Simulation summary

PET-OMAD-S+D3(BJ) (machine-learned potential) run on CsRbPbCd2Se4 [Cm] finished: enthalpy of formation = -0.80 eV/atom
SevenNet-l3i5 (machine-learned potential) run on K2AgSb [Cmcm] finished: enthalpy of formation = -0.43 eV/atom
N12 run on ZnCoTe2O6 [P21/c] finished: enthalpy of formation = -1.02 eV/atom
r2SCAN run on AgAsO3 [C2/m] (remark: doubtful: it includes the strain energy of another functional's geometry) finished: enthalpy of formation = -1.02 eV/atom
HSE06 run on La2CuSi2 [C2/m] (remark: doubtful: it includes the strain energy of another functional's geometry) finished: enthalpy of formation = -0.72 eV/atom
PBEsol+D3(BJ) run on CdGaAsS [R3m] (remark: doubtful: it includes the strain energy of another functional's geometry) finished: enthalpy of formation = -0.45 eV/atom
PBEsol run on SrB2C2 [P4/mbm] finished: enthalpy of formation = -0.30 eV/atom
PBEsol run on WPdAu3 [Cm] finished: enthalpy of formation = 0.19 eV/atom
rVV10 run on Ta5NbC3Se6 [Cm] finished: enthalpy of formation = -0.74 eV/atom
r2SCAN run on WSi3C4 [Cm] finished: enthalpy of formation = 0.10 eV/atom
PBEsol run on SnHg3Se4 [Pmn21] finished: enthalpy of formation = -0.16 eV/atom
r2SCAN+D3(BJ) run on uranyl metaborate [C2/c] finished: enthalpy of formation = -2.87 eV/atom; vs measured: formation enthalpy -2543 kJ/mol (298.15 K, reaction calorimetry)